Relaxed structures from a DFT study of interstitial Mo in HfO2 (P21/c)

They can include metastable forms and reference structures, such as a clean host or a free molecule. Learned potentials proposed many of the starting structures, and made any amorphous part.

A periodic cell (Hf24MoO48, charge -2), relaxed in r2SCAN with forces of up to 0.29 eV/Å left:
73
Lattice="5.9776 -5.1817 -5.2301 5.9776 5.1817 -5.2301 3.3847 0 10.4407" pbc="T T T"
O 8.412 0.759 -7.002
Hf 10.206 -0.182 -6.735
Hf 7.328 2.355 -6.322
Hf 7.312 -2.794 -6.228
O 9.042 -1.721 -6.036
O 10.893 1.264 -5.335
O 6.191 -1.189 -5.174
O 11.389 -1.189 -5.115
O 6.17 3.902 -5.127
O 8.038 1.771 -4.459
O 7.744 -3.074 -4.185
Hf 9.776 -2.217 -4.12
Hf 6.748 -4.994 -3.663
Hf 6.888 0.26 -3.742
Hf 12.004 0.269 -3.704
O 8.665 -0.672 -3.452
O 5.328 1.327 -2.762
O 5.197 -3.814 -2.684
O 10.467 1.371 -2.721
O 5.888 -1.359 -2.597
O 10.932 -1.321 -2.472
O 5.722 3.823 -2.47
O 7.568 -4.416 -1.766
O 7.615 0.874 -1.802
O 12.754 0.877 -1.793
O 2.514 0.765 -1.569
Hf 4.331 -0.284 -1.545
Hf 9.348 -0.172 -1.537
Hf 14.448 -0.23 -1.524
Hf 6.498 -2.817 -1.151
Hf 6.47 2.393 -1.085
O 3.168 -1.95 -1.02
O 8.28 -1.788 -0.89
O 8.19 3.439 -0.757
O 4.928 1.361 -0.188
O 9.986 1.257 -0.113
O 5.66 -1.342 -0.014
O 10.501 -1.25 0.124
Mo 3.22 0.485 0.724
O 7.245 -3.481 0.795
O 7.186 1.719 0.814
O 12.286 1.743 0.83
Hf 3.854 -2.259 0.955
Hf 8.938 -2.391 1.077
Hf 8.884 2.802 1.094
Hf 5.946 0.159 1.474
Hf 11.133 0.205 1.524
O 7.744 -0.899 1.78
O 12.861 -0.843 1.773
O 7.736 4.313 1.829
O 2.397 -1.082 1.934
O 9.599 -3.871 2.517
O 4.35 1.334 2.46
O 9.548 1.327 2.484
O 10.046 -1.364 2.717
O 10.055 3.84 2.729
O 4.964 -1.342 2.755
O 6.709 0.863 3.409
Hf 3.342 -0.247 3.646
Hf 8.453 -0.218 3.655
Hf 5.573 -2.804 4.142
Hf 5.564 2.361 4.147
O 7.293 -1.726 4.402
O 7.266 3.439 4.415
O 9.058 -3.927 5.103
O 4.019 1.232 5.123
O 9.085 1.268 5.077
O 4.521 -1.265 5.368
O 6.284 1.736 6.089
Hf 8.061 -2.36 6.292
Hf 8.026 2.79 6.307
Hf 5.14 0.171 6.769
O 6.891 -0.83 6.989

A periodic cell (Hf48MoO96, charge -2), relaxed in r2SCAN with forces of up to 0.10 eV/Å left:
145
Lattice="-4.249 10.3634 -5.2171 -4.249 -10.3634 -5.2171 -6.8419 0 10.4537" pbc="T T T"
Hf -7.742 0.212 -8.876
O -8.764 -1.352 -7.695
O -6.855 -4.295 -7.04
O -6.935 0.832 -6.962
Hf -10.275 -0.199 -6.725
Hf -8.036 -2.8 -6.311
Hf -8.039 2.388 -6.316
O -6.307 3.472 -6.051
O -6.341 -1.724 -5.986
O -4.562 -9.1 -5.343
O -4.5 -3.878 -5.347
O -9.605 1.26 -5.32
O -4.498 1.282 -5.336
O -4.509 6.448 -5.333
O -9.12 -1.243 -5.13
O -7.302 -3.462 -4.406
O -7.293 1.763 -4.409
O -7.31 6.927 -4.395
Hf -5.555 -7.541 -4.141
Hf -10.666 -2.378 -4.141
Hf -5.579 -2.36 -4.141
Hf -5.559 2.822 -4.146
Hf -5.59 7.994 -4.136
Hf -8.457 -4.984 -3.7
Hf -3.372 -4.917 -3.69
Hf -8.448 0.224 -3.724
Hf -3.362 0.228 -3.707
Hf -8.466 5.404 -3.696
Hf -3.326 5.432 -3.72
O -6.741 -6.065 -3.416
O -11.832 -0.845 -3.447
O -6.721 -0.837 -3.437
O -6.739 4.339 -3.434
O -9.997 1.328 -2.751
O -5.036 -8.967 -2.669
O -10.035 -3.887 -2.744
O -4.94 -3.828 -2.72
O -4.919 1.348 -2.734
O -4.915 6.516 -2.741
O -9.459 -1.402 -2.585
O -4.423 -6.477 -2.497
O -4.428 -1.321 -2.499
O -9.539 3.855 -2.507
O -4.435 3.853 -2.499
O -7.7 -4.371 -1.823
O -2.635 -4.279 -1.771
O -7.705 0.858 -1.819
O -2.614 0.88 -1.813
O -7.725 6.057 -1.797
O -12.82 0.781 -1.583
Hf -5.996 -5.415 -1.519
Hf -11.005 -0.287 -1.549
Hf -6.001 -0.216 -1.529
Hf -5.993 4.976 -1.539
Hf -8.866 -2.852 -1.123
Hf -3.809 -2.787 -1.077
Hf -8.869 2.381 -1.1
Hf -3.777 2.386 -1.089
Hf -8.903 7.572 -1.08
O -12.169 -1.946 -1.01
O -7.096 -1.788 -0.859
O -7.182 -6.924 -0.79
O -2.101 -1.701 -0.807
O -7.15 3.468 -0.826
O -2.076 3.48 -0.824
O -7.186 8.638 -0.806
O -10.416 1.364 -0.194
O -10.422 -3.97 -0.124
O -5.341 -3.944 -0.113
O -5.35 1.258 -0.122
O -5.352 6.444 -0.131
O -9.697 -1.355 0.002
O -9.985 -6.461 0.142
O -4.868 -6.439 0.116
O -4.862 -1.242 0.134
O -4.864 3.93 0.114
O -9.933 4.003 0.087
Mo -12.144 0.514 0.709
O -13.26 -3.45 0.78
O -8.103 -3.517 0.781
O -8.14 1.717 0.779
O -3.052 1.743 0.81
O -8.155 6.915 0.819
O -8.172 -8.629 0.874
Hf -11.496 -2.259 0.964
Hf -6.433 -7.559 1.099
Hf -6.448 -2.37 1.079
O -13.589 2.13 1.052
Hf -6.454 2.799 1.076
Hf -11.564 2.982 1.108
Hf -9.333 -4.954 1.531
Hf -9.404 0.176 1.467
Hf -4.221 0.234 1.528
Hf -9.317 5.416 1.531
O -7.604 -6.052 1.82
O -7.622 -0.902 1.806
O -2.511 -0.84 1.797
O -7.606 4.309 1.795
O -12.701 4.5 1.827
O -12.938 -1.044 1.943
O -10.87 -3.835 2.493
O -5.775 -3.837 2.494
O -10.998 1.326 2.459
O -5.803 1.337 2.493
O -10.881 6.551 2.507
O -10.403 -1.33 2.742
O -5.308 -1.325 2.739
O -5.299 3.827 2.738
O -10.407 9.044 2.738
O -10.408 -6.521 2.752
O -10.414 3.863 2.751
O -8.561 -4.274 3.414
O -8.62 0.886 3.385
O -3.517 0.857 3.448
O -8.621 5.961 3.437
Hf -11.968 -5.369 3.69
Hf -6.851 -5.367 3.684
Hf -12.02 -0.233 3.674
Hf -6.901 -0.203 3.675
Hf -11.993 5.011 3.723
Hf -6.87 4.95 3.704
Hf -9.778 -2.788 4.12
Hf -9.761 2.374 4.14
Hf -9.732 7.549 4.134
Hf -9.758 -7.969 4.233
Hf -4.666 2.373 4.159
O -8.052 -6.842 4.426
O -8.048 -1.696 4.425
O -8.033 3.432 4.428
O -6.233 -3.878 5.105
O -6.225 1.252 5.12
O -10.894 -6.35 5.326
O -10.859 -1.232 5.337
O -10.838 3.944 5.349
O -10.898 9.09 5.332
O -5.726 -1.231 5.357
O -9.048 -3.402 6.042
O -9.019 1.724 6.032
Hf -7.308 -2.354 6.31
Hf -7.287 2.795 6.336
Hf -5.071 0.194 6.787
O -8.474 -0.847 7.033
O -8.464 4.317 7.024
O -6.611 1.331 7.749
Hf -7.736 -0.215 8.932

A periodic cell (Hf24MoO48, charge -1, net moment 1 μB), relaxed in HSE06 with forces of up to 0.17 eV/Å left:
73
Lattice="5.9776 -5.1817 -5.2301 5.9776 5.1817 -5.2301 3.3847 0 10.4407" pbc="T T T"
O 8.44 0.87 -7.014
Hf 10.165 -0.207 -6.721
Hf 7.307 2.416 -6.296
Hf 7.287 -2.856 -6.241
O 9.007 -1.728 -6.01
O 10.861 1.255 -5.32
O 6.216 -1.244 -5.177
O 11.358 -1.235 -5.115
O 6.041 3.826 -5.082
O 8.088 1.775 -4.46
O 7.897 -3.233 -4.217
Hf 9.777 -2.341 -4.141
Hf 6.952 0.23 -3.792
Hf 12 0.227 -3.702
O 8.697 -0.745 -3.472
O 5.398 1.322 -2.808
O 5.194 -3.821 -2.673
O 10.457 1.368 -2.724
O 5.947 -1.398 -2.627
O 10.918 -1.337 -2.511
O 5.696 3.807 -2.457
O 7.575 -4.402 -1.786
O 7.621 0.852 -1.824
O 12.739 0.864 -1.81
O 2.691 0.955 -1.849
Hf 4.454 -0.235 -1.726
Hf 9.348 -0.204 -1.537
Hf 14.452 -0.231 -1.513
Hf 6.479 -2.838 -1.125
Hf 6.472 2.377 -1.092
O 8.241 -1.784 -0.872
O 3.117 -1.684 -0.858
O 8.181 3.44 -0.791
O 4.925 1.267 -0.157
O 9.974 1.252 -0.124
O 5.568 -1.311 0.01
O 10.484 -1.261 0.106
Mo 2.839 0.235 0.176
O 7.219 -3.481 0.796
O 7.184 1.729 0.807
O 12.261 1.736 0.798
Hf 3.873 -2.315 1.018
Hf 8.922 -2.385 1.077
Hf 8.898 2.796 1.091
Hf 5.979 0.19 1.475
Hf 11.108 0.212 1.52
Hf 0.722 0.141 1.557
O 7.735 -0.875 1.76
O 12.813 -0.866 1.805
O 7.747 4.308 1.815
O 2.473 -0.992 1.889
O 9.588 -3.881 2.526
O 4.417 1.336 2.493
O 9.548 1.341 2.484
O 10.033 -1.366 2.703
O 4.925 -1.312 2.694
O 10.069 3.853 2.727
O 6.741 0.86 3.377
Hf 3.338 -0.226 3.694
Hf 8.467 -0.223 3.659
Hf 5.576 -2.811 4.13
Hf 5.558 2.351 4.11
O 7.281 -1.722 4.381
O 7.234 3.448 4.396
O 8.966 -3.908 5.128
O 3.993 1.226 5.12
O 9.138 1.242 5.064
O 4.497 -1.258 5.336
O 6.289 1.674 5.985
Hf 8.057 -2.403 6.269
Hf 7.958 2.775 6.312
Hf 5.145 0.192 6.758
O 6.893 -0.876 6.975

A periodic cell (Hf24MoO48, charge -2), relaxed in HSE06 with forces of up to 0.17 eV/Å left:
73
Lattice="5.9776 -5.1817 -5.2301 5.9776 5.1817 -5.2301 3.3847 0 10.4407" pbc="T T T"
O 8.437 0.862 -7.016
Hf 10.162 -0.211 -6.708
Hf 7.317 2.422 -6.298
Hf 7.326 -2.894 -6.209
O 9.002 -1.716 -5.994
O 10.866 1.253 -5.321
O 6.213 -1.243 -5.183
O 11.354 -1.242 -5.103
O 6.055 3.82 -5.078
O 8.096 1.769 -4.471
O 7.882 -3.234 -4.189
Hf 9.767 -2.379 -4.118
Hf 6.959 0.229 -3.802
Hf 11.988 0.225 -3.697
O 8.696 -0.753 -3.469
O 5.407 1.323 -2.814
O 5.193 -3.824 -2.671
O 10.454 1.377 -2.724
O 5.954 -1.404 -2.642
O 10.925 -1.31 -2.498
O 5.69 3.813 -2.449
O 2.691 0.944 -1.888
O 7.582 -4.394 -1.798
O 7.621 0.856 -1.829
O 12.743 0.867 -1.81
Hf 4.45 -0.242 -1.749
Hf 9.347 -0.205 -1.542
Hf 14.468 -0.221 -1.515
Hf 6.476 -2.837 -1.128
Hf 6.47 2.378 -1.085
O 8.247 -1.788 -0.874
O 3.14 -1.718 -0.89
O 8.171 3.453 -0.792
O 4.878 1.287 -0.167
O 9.968 1.248 -0.125
O 5.599 -1.309 -0.015
O 10.482 -1.257 0.11
Mo 2.877 0.232 0.164
O 7.216 -3.487 0.793
O 7.167 1.728 0.797
O 12.257 1.733 0.803
Hf 3.877 -2.278 1.001
Hf 8.913 -2.382 1.083
Hf 8.884 2.8 1.08
Hf 5.906 0.197 1.475
Hf 11.102 0.209 1.526
Hf 0.728 0.146 1.554
O 7.71 -0.882 1.758
O 12.813 -0.871 1.811
O 7.742 4.306 1.82
O 2.431 -1.034 1.896
O 9.579 -3.884 2.532
O 9.547 1.345 2.478
O 4.472 1.415 2.598
O 10.033 -1.363 2.692
O 4.938 -1.323 2.711
O 10.069 3.851 2.716
O 6.752 0.865 3.385
Hf 3.34 -0.214 3.638
Hf 8.459 -0.229 3.644
Hf 5.571 -2.815 4.134
Hf 5.573 2.366 4.137
O 7.282 -1.731 4.379
O 7.254 3.464 4.405
O 8.951 -3.918 5.142
O 3.993 1.224 5.142
O 9.144 1.241 5.058
O 4.49 -1.263 5.324
O 6.307 1.672 5.99
Hf 8.061 -2.402 6.264
Hf 7.969 2.777 6.317
Hf 5.134 0.195 6.748
O 6.891 -0.879 6.953

A periodic cell (Hf24MoO48, charge -1, net moment 3 μB), relaxed in HSE06 with forces of up to 0.22 eV/Å left:
73
Lattice="5.9776 -5.1817 -5.2301 5.9776 5.1817 -5.2301 3.3847 0 10.4407" pbc="T T T"
O 8.414 0.804 -7
Hf 10.146 -0.224 -6.688
Hf 7.298 2.367 -6.326
Hf 7.259 -2.86 -6.247
O 9.006 -1.76 -6.005
O 10.866 1.246 -5.301
O 6.219 -1.244 -5.174
O 11.347 -1.238 -5.097
O 6.124 3.855 -5.069
O 8.081 1.759 -4.465
O 7.944 -3.351 -4.275
Hf 9.785 -2.369 -4.144
Hf 6.945 0.221 -3.784
Hf 12.01 0.224 -3.687
Hf 6.648 -4.987 -3.568
O 8.68 -0.797 -3.472
O 5.411 1.342 -2.805
O 10.45 1.363 -2.722
O 5.168 -3.801 -2.632
O 5.942 -1.384 -2.611
O 10.922 -1.342 -2.512
O 5.699 3.833 -2.44
O 2.689 0.962 -1.887
O 7.578 -4.368 -1.775
O 7.635 0.853 -1.831
O 12.742 0.865 -1.793
Hf 4.463 -0.198 -1.677
Hf 9.356 -0.207 -1.543
Hf 14.496 -0.205 -1.503
Hf 6.459 -2.815 -1.094
Hf 6.508 2.393 -1.102
O 3.148 -1.806 -0.946
O 8.235 -1.77 -0.859
O 8.193 3.471 -0.784
O 4.988 1.327 -0.177
O 9.977 1.253 -0.127
O 5.571 -1.295 0.018
Mo 2.587 0.017 0.009
O 10.495 -1.255 0.098
O 7.215 -3.472 0.81
O 7.21 1.729 0.804
O 12.241 1.764 0.827
Hf 3.854 -2.322 1.011
Hf 8.92 -2.377 1.071
Hf 8.909 2.81 1.09
Hf 5.969 0.201 1.47
Hf 11.117 0.204 1.512
O 7.728 -0.87 1.762
O 12.836 -0.857 1.801
O 7.759 4.316 1.826
O 2.447 -0.967 1.88
O 9.577 -3.874 2.513
O 4.404 1.335 2.488
O 9.552 1.339 2.482
O 10.022 -1.365 2.691
O 4.919 -1.313 2.693
O 10.087 3.845 2.717
O 6.733 0.863 3.373
Hf 3.355 -0.211 3.688
Hf 8.459 -0.227 3.653
Hf 5.574 -2.809 4.13
Hf 5.582 2.367 4.11
O 7.279 -1.714 4.391
O 7.282 3.45 4.397
O 4.008 1.242 5.108
O 9.125 1.239 5.064
O 8.926 -3.893 5.177
O 4.508 -1.244 5.326
O 6.305 1.705 5.985
Hf 8.04 -2.372 6.29
Hf 7.989 2.787 6.3
Hf 5.161 0.209 6.746
O 6.914 -0.825 6.979

A periodic cell (Hf24MoO48, charge -1, net moment 1 μB), relaxed in DD-RSH-CAM with forces of up to 0.18 eV/Å left:
73
Lattice="5.9776 -5.1817 -5.2301 5.9776 5.1817 -5.2301 3.3847 0 10.4407" pbc="T T T"
O 8.447 0.878 -7.026
Hf 10.163 -0.205 -6.721
Hf 7.307 2.417 -6.293
Hf 7.283 -2.849 -6.243
O 9.003 -1.722 -6
O 10.874 1.253 -5.323
O 6.205 -1.245 -5.171
O 11.347 -1.238 -5.111
O 6.026 3.823 -5.08
O 8.092 1.768 -4.468
O 7.905 -3.238 -4.237
Hf 9.775 -2.338 -4.138
Hf 6.952 0.228 -3.791
Hf 12.004 0.222 -3.7
O 8.687 -0.755 -3.46
O 5.4 1.316 -2.807
O 5.204 -3.824 -2.676
O 10.467 1.364 -2.725
O 5.931 -1.393 -2.62
O 10.907 -1.336 -2.505
O 5.69 3.807 -2.455
O 7.583 -4.388 -1.802
O 7.626 0.863 -1.835
O 12.746 0.876 -1.823
O 2.691 0.962 -1.85
Hf 4.447 -0.232 -1.715
Hf 9.345 -0.203 -1.539
Hf 14.446 -0.229 -1.508
Hf 6.482 -2.835 -1.122
Hf 6.477 2.382 -1.092
O 8.232 -1.772 -0.858
O 3.121 -1.693 -0.854
O 8.174 3.453 -0.781
O 4.944 1.264 -0.156
O 9.985 1.254 -0.13
O 5.558 -1.316 0.019
O 10.473 -1.261 0.112
Mo 2.823 0.223 0.156
O 7.226 -3.494 0.784
O 7.198 1.718 0.792
O 12.267 1.727 0.785
Hf 3.871 -2.325 1.02
Hf 8.918 -2.389 1.075
Hf 8.898 2.797 1.088
Hf 5.992 0.191 1.478
Hf 11.111 0.213 1.521
Hf 0.725 0.136 1.554
O 7.731 -0.884 1.774
O 12.806 -0.877 1.819
O 7.741 4.297 1.831
O 2.488 -0.983 1.887
O 9.6 -3.885 2.523
O 4.427 1.331 2.483
O 9.556 1.34 2.478
O 10.021 -1.362 2.704
O 4.917 -1.307 2.692
O 10.057 3.853 2.73
O 6.749 0.872 3.364
Hf 3.335 -0.221 3.695
Hf 8.466 -0.219 3.66
Hf 5.581 -2.807 4.128
Hf 5.56 2.354 4.108
O 7.274 -1.707 4.396
O 7.221 3.459 4.412
O 8.971 -3.9 5.126
O 4.003 1.233 5.115
O 9.147 1.241 5.063
O 4.49 -1.26 5.337
O 6.296 1.663 5.975
Hf 8.052 -2.405 6.269
Hf 7.956 2.772 6.314
Hf 5.148 0.188 6.756
O 6.887 -0.884 6.994

A periodic cell (Hf24MoO48, charge -2), relaxed in DD-RSH-CAM:
73
Lattice="5.9776 -5.1817 -5.2301 5.9776 5.1817 -5.2301 3.3847 0 10.4407" pbc="T T T"
O 8.443 0.87 -7.027
Hf 10.16 -0.208 -6.71
Hf 7.316 2.422 -6.296
Hf 7.324 -2.886 -6.213
O 8.999 -1.711 -5.983
O 10.879 1.25 -5.326
O 6.203 -1.244 -5.177
O 11.343 -1.244 -5.1
O 6.043 3.818 -5.075
O 8.099 1.764 -4.48
O 7.89 -3.237 -4.206
Hf 9.765 -2.371 -4.113
Hf 6.957 0.229 -3.804
Hf 11.992 0.223 -3.695
O 8.686 -0.759 -3.457
O 5.409 1.318 -2.813
O 5.203 -3.827 -2.675
O 10.466 1.373 -2.725
O 5.94 -1.4 -2.638
O 10.915 -1.304 -2.492
O 5.683 3.813 -2.446
O 2.693 0.95 -1.887
O 7.59 -4.382 -1.814
O 7.625 0.866 -1.84
O 12.751 0.879 -1.823
Hf 4.445 -0.241 -1.742
Hf 9.344 -0.202 -1.542
Hf 14.461 -0.221 -1.511
Hf 6.479 -2.835 -1.126
Hf 6.471 2.381 -1.085
O 8.241 -1.778 -0.863
O 3.142 -1.722 -0.884
O 8.162 3.464 -0.783
O 4.884 1.284 -0.161
O 9.978 1.251 -0.13
O 5.591 -1.317 -0.01
O 10.473 -1.259 0.115
Mo 2.877 0.224 0.158
O 7.225 -3.5 0.78
O 7.175 1.719 0.781
O 12.264 1.723 0.789
Hf 3.874 -2.285 1.002
Hf 8.91 -2.386 1.082
Hf 8.882 2.8 1.077
Hf 0.732 0.142 1.549
Hf 5.917 0.194 1.476
Hf 11.105 0.207 1.527
O 7.706 -0.893 1.771
O 12.805 -0.881 1.825
O 7.735 4.294 1.835
O 2.438 -1.031 1.899
O 9.592 -3.89 2.53
O 9.555 1.344 2.47
O 4.483 1.414 2.59
O 10.021 -1.36 2.692
O 4.928 -1.317 2.71
O 10.057 3.852 2.719
O 6.76 0.876 3.372
Hf 3.337 -0.21 3.639
Hf 8.458 -0.226 3.644
Hf 5.575 -2.809 4.132
Hf 5.573 2.367 4.134
O 7.275 -1.718 4.393
O 7.24 3.474 4.422
O 8.959 -3.911 5.138
O 4.005 1.228 5.14
O 9.151 1.241 5.056
O 4.483 -1.267 5.328
O 6.314 1.662 5.979
Hf 8.059 -2.407 6.261
Hf 7.968 2.776 6.318
Hf 5.138 0.191 6.747
O 6.885 -0.889 6.971

A periodic cell (Hf24MoO48, charge -1, net moment 3 μB), relaxed in DD-RSH-CAM with forces of up to 0.19 eV/Å left:
73
Lattice="5.9776 -5.1817 -5.2301 5.9776 5.1817 -5.2301 3.3847 0 10.4407" pbc="T T T"
O 8.422 0.811 -7.013
Hf 10.144 -0.22 -6.687
Hf 7.297 2.359 -6.328
Hf 7.259 -2.853 -6.247
O 9.002 -1.75 -5.993
O 10.879 1.247 -5.306
O 6.208 -1.246 -5.168
O 11.34 -1.236 -5.094
O 6.114 3.85 -5.067
O 8.085 1.75 -4.476
O 7.957 -3.354 -4.288
Hf 9.788 -2.36 -4.141
Hf 6.946 0.219 -3.785
Hf 12.015 0.223 -3.684
Hf 6.657 -4.991 -3.58
O 8.671 -0.805 -3.458
O 5.415 1.338 -2.806
O 10.463 1.36 -2.722
O 5.185 -3.807 -2.638
O 5.927 -1.38 -2.607
O 10.913 -1.337 -2.505
O 5.696 3.84 -2.439
O 2.688 0.963 -1.883
O 7.584 -4.358 -1.794
O 7.64 0.864 -1.843
O 12.751 0.879 -1.806
Hf 4.457 -0.194 -1.668
Hf 9.353 -0.204 -1.541
Hf 14.492 -0.205 -1.501
Hf 6.464 -2.811 -1.091
Hf 6.506 2.394 -1.102
O 3.139 -1.805 -0.935
O 8.229 -1.76 -0.847
O 8.185 3.482 -0.775
O 4.995 1.331 -0.178
O 9.987 1.255 -0.133
O 5.565 -1.301 0.019
Mo 2.573 0.012 0.007
O 10.485 -1.257 0.103
O 7.225 -3.484 0.795
O 7.22 1.72 0.786
O 12.247 1.754 0.815
Hf 3.854 -2.329 1.01
Hf 8.916 -2.379 1.071
Hf 8.908 2.808 1.091
Hf 5.973 0.201 1.468
Hf 11.12 0.202 1.512
O 7.719 -0.882 1.774
O 12.831 -0.868 1.815
O 7.753 4.305 1.84
O 2.448 -0.968 1.878
O 9.59 -3.878 2.512
O 4.415 1.337 2.483
O 9.56 1.334 2.475
O 10.01 -1.362 2.692
O 4.907 -1.308 2.693
O 10.076 3.844 2.722
O 6.739 0.874 3.359
Hf 3.353 -0.206 3.689
Hf 8.455 -0.225 3.651
Hf 5.578 -2.805 4.131
Hf 5.584 2.369 4.11
O 7.27 -1.701 4.405
O 7.271 3.459 4.414
O 4.018 1.246 5.106
O 9.132 1.237 5.061
O 8.932 -3.886 5.176
O 4.498 -1.249 5.329
O 6.311 1.693 5.976
Hf 8.033 -2.374 6.288
Hf 7.988 2.784 6.3
Hf 5.165 0.202 6.745
O 6.908 -0.835 6.997
